{"formula": "Ga2B3P5", "sg": "#44", "xc": "r2SCAN", "cell volume per atom [Å3/atom]": 15}
{"formula": "NiCo2Si3P6", "sg": "#5", "case": "biaxial ε_∥ = -2.4%, (010) plane", "xc": "SevenNet-0 (machine-learned potential)", "remark": "doubtful: it relaxed to a cell whose proportions differ from the given one's by over 8%", "cell volume per atom [Å3/atom]": 16}
{"formula": "Zr3Ca4O10", "sg": "#139", "xc": "MACE-MPA-0 (machine-learned potential)", "cell volume per atom [Å3/atom]": 15}
{"formula": "HgMg3S4", "sg": "#215", "case": "P = 4 GPa", "xc": "GAM", "cell volume per atom [Å3/atom]": 22}
{"formula": "CdLi2SiS2Te2", "sg": "#42", "xc": "r2SCAN", "cell volume per atom [Å3/atom]": 25}
{"formula": "Ag4SrSb2", "sg": "#166", "xc": "rev-vdW-DF2", "cell volume per atom [Å3/atom]": 23, "lab value": "volume 23.19 Å³/atom (295 K, diffraction)"}
{"formula": "NiCuNbMg", "sg": "#216", "xc": "r2SCAN", "cell volume per atom [Å3/atom]": 14}
{"formula": "Li2GeSe3", "sg": "#44", "case": "biaxial ε_∥ = -1%, (001) plane", "xc": "PET-MAD-S 1.6+D3(BJ) (machine-learned potential)", "cell volume per atom [Å3/atom]": 23}